Calculated properties

At the r²SCAN+SOC level, Cu3Au-type Pt3Sn (+2% equibiaxial strain in (001)) shows an atomic volume of 16.5 Å^3/atom. Measurements on unstrained Pt3Sn (Pm-3m) find a volume of 16.00 Å³/atom (diffraction).